Simulation summary

formula	space group	system	lab value	theory	remark	result
SrFe2Mn2O8	R-3	-	-	PBE+U	-	net magnetization 0.0 Bohr magnetons per atom
ScSb3Se2Te4	Pm	-	-	DFT-PBE	-	directionally averaged hole effective mass (harmonic mean) 0.134 m_0
TaScO4	C2/c	-	-	DFT-PBEsol	doubtful: it includes the strain energy of another functional's geometry	relative energy vs. the P-4m2 polymorph -78.61 meV per atom
InNaS2	I-42d	-	-	DFT-PBE	-	electron effective mass 0.28 m_0
Sn3Hf2O10	R-3m	-	-	RPBE	-	electron effective mass 0.29 m_0
Ge2SSe	-	sheet, +1.2% biaxial strain in its plane	-	DFT (LDA)	doubtful	ionization potential 5.0 eV
Mo4SeS7	Cm	+0.75% biaxial strain in the (001) plane	-	GFN1-xTB (tight binding)	doubtful: it relaxed to a cell whose proportions differ from the given one's by over 8%	directionally averaged hole effective mass (harmonic mean) 1.247 m_0; E_strain 0.610 meV per atom; mean in-plane stress σ_∥ (positive = tensile) 0.693 GPa
24R-ZnS	-	(11-20)-plane biaxial strain: -1.5%	unstrained ZnS (P63mc): volume 19.81 Å³/atom (diffraction)	PET-OMat-S (machine-learned potential)	-	volume per atom 20 Å³/atom
MoSiC2	P3m1	ordered P3m1 structure with 38% unlike-atom pairs	-	DFT-PBE	-	volume per atom 12 Å³/atom
SnP2	Pa-3	-	-	DFT-PBEsol	-	electronic DOS in a window of about ±0.4 eV centered on the Fermi energy 0.236 states/eV per atom
Te	Pm-3m	(001)-plane biaxial strain: -3.6%	unstrained Te (P3121): volume 33.94 Å³/atom (diffraction)	PET-OMAD-S (machine-learned potential)	-	volume per atom 30 Å³/atom
Pb2KPF2	P-6m2	2 GPa	-	PET-MAD-S 1.6 (machine-learned potential)	-	volume per atom 22 Å³/atom
Al2Ru	I4/mmm	10 GPa	-	DFT-PBE	-	lowest optical phonon frequency at Γ (imaginary shown as negative) 278.0 cm-1
Al4CuAg	I422	-	-	MACE-MPA-0 (machine-learned potential)	without LO-TO splitting	ω_max(Γ) 294 cm-1
GeBiSbTe4	-	atomically thin sheet	-	HSE06@PBE	-	calculated E_gap 1.2 eV
Heusler SnFe2Ti	-	-	volume 13.96 Å³/atom (diffraction)	DFT (LDA)	-	volume per atom 13 Å³/atom